Simulation summary

PBEsol predicts that Ba<sub>2</sub>RuTaO<sub>6</sub> (#225) has a formation energy of -2.61 eV/atom.

r2SCAN+D4 predicts that zinc-blende CdTe (#216) (at a pressure of 8 GPa) has a volume of 30.3 Å3/atom. Experiment gives CdTe (F-43m) at ambient pressure a volume of 34.01 Å³/atom (diffraction).

r²SCAN gives Ni3Si (Pm-3m) (remark: doubtful: the average over energy may be far from the value at the Fermi level itself, and can even change the other way) a mean density of states in a window of roughly ±0.2 eV centred on E<sub>F</sub> of 0.548 states/eV per atom.

PBEsol gives zinc-blende ZnSe (F-43m) (at 1 GPa) a hole conductivity effective mass (directional harmonic mean) of 0.221 mₑ. Experimentally, ZnSe (F-43m) at ambient pressure has a hole mass of 0.6 m_e (density-of-states).